First-principles data

ZnInGa₃ (space group #1), cadmium dopant on a zinc site, 1-in-5 replacement by HSE03 => electronic DOS in a window of about ±0.4 eV centered on the Fermi energy 0.325 states/eV per atom
KLi₂AsBr₆(10-10) surface (space group #148), thickness t = 7.7 Å by DFT-PBEsol => nearest-neighbor distance averaged over all atoms 2.571 Å, film thickness (nucleus to nucleus) 9.352 Å, minimum distance between any two atoms 2.404 Å
LiAuC₂(11-20) surface (space group #187), thickness t = 9.4 Å by DFT-PBEsol => electron affinity (EA) 4.84 eV
V6IrGa (space group Pm-3), Ge substituting for Ga, 1 in 4 by MACE-MPA-0 (machine-learned potential) => energy of substitution -0.39 eV
BaSrZrMnO₆ (space group #216) by DFT-PBEsol (remark: not the ground state; doubtful) => harmonic mean of the directional hole effective masses 2.975 m₀
NbS₂ (space group #187) by r2SCAN+D3(BJ) => cell volume per atom 19.3 Å³/atom
VZnGa₂, film, in (100) orientation,, thickness of about 9 Å, with substitution of the outermost V by Ti by DFT-HSE06 (remark: doubtful) => max. atomic spin moment m_s 1.880 Bohr magnetons
FeTa₂O₆ (space group #12) by DFT-HSE06 => max. atomic spin moment m_s 3.573 Bohr magnetons [expt.: FeTa2O6 (P42/mnm): ordered moment 4.08 μB (for Fe)]
Hf₂SnS₄Se₂ (space group #156), phosphorus dopant on a sulfur site (site 4 of 4), 1-in-16 replacement by rVV10 => energy of substitution 2.53 eV
scheelite-type NaReO₄(001) surface, thickness t = 5.8 Å by HSE06@PBE => calculated direct band gap 5.418 eV
ZnCN₂ (space group #122), mercury dopant on a zinc site, 1-in-12 replacement by DFT-HSE06 => calculated widest DOS gap near the Fermi level E_F 4.139 eV, calculated energy gap between occupied and unoccupied states 4.139 eV [expt.: undoped ZnCN2 (I-42d): band gap 4.32 eV (indirect gap)]
La₃LuO₆ (space group #148), neutral missing oxygen atom (site 1 of 2), 40 atoms/cell by DD-RSH-CAM => calculated widest DOS gap near the Fermi level E_F 4.220 eV, calculated energy gap between occupied and unoccupied states 2.435 eV
Ag₂CuAl₄ (space group #8) by DFT-PBEsol => electronic DOS in a window of about ±0.4 eV centered on the Fermi energy 0.319 states/eV per atom
La₄O (space group #221), fluorine dopant on an oxygen site, 25% F substitution by PBEsol+D3 => electronic DOS in a window of about ±0.4 eV centered on the Fermi energy 1.043 states/eV per atom
BaB₆ (space group #221), neutral barium interstitial, 56 atoms/cell by DFT-r2SCAN => calculated energy gap between occupied and unoccupied states 0.000 eV
KTlHgSnTe4 (space group I222) by MACE-MPA-0 (machine-learned potential) => maximum zone-centre vibrational frequency of the computational cell 162.7 cm-1, energy of mixing ΔE_mix (reference states: Tl₂HgSnTe₄ and K₂HgSnTe₄, both in space group I-42m) -3.920 meV/atom
MgAg3ZnGa (space group P21/m) by r2SCAN-L => electronic DOS in a window of about ±0.4 eV centered on the Fermi energy 0.277 states/eV per atom
MgGaAlSe₂STe (space group #1) by DFT-HSE06 => Debye temperature from elastic wave velocities 252.4 K
PtSSe (space group #8), freestanding sheet, N = 2 layers by HSE06+D3 => calculated electronic band gap 1.29 eV
inverse perovskite Ba₃PbO by HSE12s => calculated electronic band gap 0.00 eV
YZr₄N₄(001) surface (space group #87), thickness t = 9.1 Å by WC => electronic DOS in a window of about ±0.2 eV centered on the Fermi energy 0.498 states/eV per atom
HfZrTa₄Mo₂C₆ (space group #6) by DFT-r2SCAN => formation energy from the elements -0.60 eV per atom
BaMn₂PAs (space group #107) by DFT-PBEsol (remark: doubtful: the cells may be in different spin or electronic states, so their differences needn't come from the stated change) => electronic DOS in a window of about ±0.4 eV centered on the Fermi energy 0.702 states/eV per atom
RuNi₄Al₅ (space group #123) by GAM => electronic DOS in a window of about ±0.2 eV centered on the Fermi energy 0.476 states/eV per atom